Crystal & Space group & Case & Method & Remark & Result & lab value \\
\hline
Cu$_{2}$RhPt & #156 & - & GGA-PBE & - & volume 13.7 Å3/atom & - \\
Ba2PbP2 & Cmc21 & - & PBE0@PBE & - & calculated band-gap energy 1.21 eV & - \\
InHgS & #123 & - & PET-MAD-S 1.6 (machine-learned potential) & - & formation energy 0.09 eV/atom & - \\
LaBi$_{3}$O$_{8}$ & #8 & - & r²SCAN & doubtful: the result may have an error that comes from the set-up or the analysis & hole effective mass m$_{h}$* harmonically averaged over directions 2.805 m_0 & - \\
In$_{3}$P$_{2}$As & #119 & (100) plane strained biaxially by -1.6% & PET-OMat-S (machine-learned potential) & - & volume 26.9 Å3/atom & - \\
cubic BaTiO$_{3}$ & #221 & (111) plane strained biaxially by +2% & DFT-LDA & - & electron band mass 0.56 m_0 & unstrained BaTiO3 (P4mm): electron mass 6.5 m_e \\
ordered HfSnSe$_{0.5}$S$_{3.5}$ & #1 & ε$_{biax}$ = +1.5% in the (001) plane, all other strains zero & GGA-PBEsol & - & energy relative to the unstrained structure 4.935 meV/atom; mean in-plane normal stress in the tension-positive convention 2.634 GPa & - \\
ordered HfS$_{1.5}$Se$_{0.5}$ & - & free-standing 2D crystal & revTPSS & - & conduction band minimum below the vacuum level 5.11 eV & - \\
LiBiTi2O6 & Pmm2 & - & GGA-PBE & doubtful & hole effective mass m$_{h}$* harmonically averaged over directions 1.739 m_0 & - \\
Al$_{2}$BP$_{3}$ & #20 & ordered C2221 structure & GGA-PBEsol & - & volume 17.0 Å3/atom & - \\
rutile TiO$_{2}$ & - & ε$_{biax}$ = +3% in the (001) plane, all other strains zero & GFN1-xTB (tight binding) & - & hole effective mass m$_{h}$* harmonically averaged over directions 0.892 m_0; energy relative to the unstrained structure 13.70 meV/atom; mean in-plane normal stress in the tension-positive convention 7.171 GPa & unstrained TiO2 (anatase, I41/amd): hole mass 0.8 m_e (298 K) \\
wurtzite CdO & - & (0001) plane strained biaxially by +2% & r²SCAN & without LO-TO splitting & top zone-centre optical mode 410 cm-1 & unstrained CdO (rocksalt, Fm-3m): highest zone-centre phonon 262 cm⁻¹ (infrared measurements) \\
AlN & Fm-3m & - & optB88-vdW & - & volume 8.4 Å3/atom & AlN (P63mc): volume 10.43 Å³/atom (diffraction) \\
Pt$_{2}$CdCoO$_{4}$ & #10 & - & PBE+rVV10L & doubtful: the average over energy may be far from the value at the Fermi level itself, and can even change the other way & N(E) within ~0.2 eV of E$_{F}$ 0.584 states/eV per atom & - \\
cubic perovskite SrNbO$_{3}$ & - & - & GGA-PBE & - & formation energy -2.81 eV/atom & - \\
Hf$_{2}$TiS$_{6}$ & - & free-standing 2D crystal, ε$_{biax}$ = +1% in plane & GGA-PBEsol & - & average nearest-neighbor distance 2.474 Å; thickness between the outermost atoms 2.921 Å; minimum distance from Ti to its nearest neighbors 2.428 Å; distance from titanium to the furthest atom in its first coordination sphere 2.449 Å & - \\
In5AlP6 & Cm & - & BLYP & - & hole effective mass m$_{h}$* harmonically averaged over directions 0.088 m_0 & - \\
In$_{2}$AlNAs$_{2}$ & #44 & sheared by +1.2% between the [001] and [010] axes & GGA-PBEsol & - & calculated band-gap energy 0.00 eV & - \\
Ga$_{2}$AlN$_{3}$ & #156 & uniaxial [11-20] strain of -1.5% & GW (G0W0 from PBEsol) & - & calculated band-gap energy 3.80 eV & Ga2AlN3 (alloy, P63mc): band gap 4.09 eV (film, photoluminescence peak) \\
ordered ZnSe$_{0.5}$Te$_{0.5}$ & #31 & - & HSE06+D3(BJ) & - & calculated band-gap energy 1.87 eV & ZnSe0.5Te0.5 (alloy, F-43m): band gap 2.12 eV \\
HfZrV2Si4 & Pmmm & on the lattice of HfZrTi2Si4 & GGA-PBEsol & - & average nearest-neighbor distance 2.603 Å; average distance from the V site to its 12 nearest neighbors 2.750 Å & - \\
cubic VN & - & - & GGA-PBE & - & single-crystal elastic constant C44 125.6 GPa; Poisson's ratio ν$_{H}$ in the Hill approximation 0.283; longitudinal sound velocity v$_{l}$ (polycrystalline) 9.239 km s⁻¹; transverse elastic wave velocity in the polycrystal 5.083 km s⁻¹; elastic Debye temperature θ$_{D}$ 819.5 K & Debye temperature 527 K (NaCl type, 298 K, diffraction, X-ray Debye-Waller factors); VN (Fm-3m): Poisson's ratio 0.256 (film, VRH average of measured elastic constants); VN (cubic, Fm-3m): C44 138 GPa (epitaxial single-crystal film on MgO(001), 1.2 um thick, SAW velocity directional variation) \\
KNiP$_{3}$O$_{9}$ & #146 & - & optB86b-vdW+U & - & highest spin moment of any atom 1.819 Bohr magnetons & - \\
Fe$_{4}$CoNi & #6 & sheared by +2.25% between the [100] and [010] axes & vdW-DF-C09 & - & magnetic moment 2.05 μB/atom & - \\
LiMgNdHg & #216 & - & GGA-PBEsol & not the ground state & N(E) within ~0.2 eV of E$_{F}$ 2.382 states/eV per atom; average electron speed at the Fermi level 1.099 10⁵ m/s; spin polarization near the Fermi level 55.63 %; highest spin moment of any atom 3.200 Bohr magnetons & - \\
Sn$_{3}$N$_{4}$ & #220 & - & GGA-PBE & - & density 6.438 g/cc; average nearest-neighbor distance 2.070 Å; length of lattice vector a 7.520 Å; average distance from the Sn site to its 4 nearest neighbors 2.070 Å & Sn3N4 (γ, spinel, Fd-3m): density 7.42 g/cm³ \\
3R-WSe2 & R3m & - & r2SCAN+rVV10 & - & formation energy -0.61 eV/atom & WSe2 (P63/mmc): formation enthalpy -185.5 kJ/mol (powder, 298.15 K, fluorine combustion calorimetry) \\
Ru2FeSn & Fm-3m & - & revPBE & doubtful: it includes the strain energy of another functional's geometry & formation energy 0.05 eV/atom & - \\
ordered Cr$_{2}$Ga$_{0.5}$In$_{0.5}$C & #187 & fixed Cr$_{4}$GaAlC$_{2}$ cell & r²SCAN & - & N(E) within ~0.2 eV of E$_{F}$ 0.673 states/eV per atom & - \\
SbSI & Pnma & - & PBE+D3(BJ) & - & volume 28.8 Å3/atom & volume 29.73 Å³/atom (diffraction) \\
ordered Cd$_{0.625}$Zn$_{0.375}$Te & #8 & - & PBE+D3(BJ) & doubtful: it includes the strain energy of another functional's geometry & formation energy -0.34 eV/atom & - \\
ordered PbSe$_{0.5}$Te$_{0.5}$ & #6 & (010) plane strained biaxially by +1.5% & PET-MAD-S 1.6 (machine-learned potential) & - & volume 33.1 Å3/atom & - \\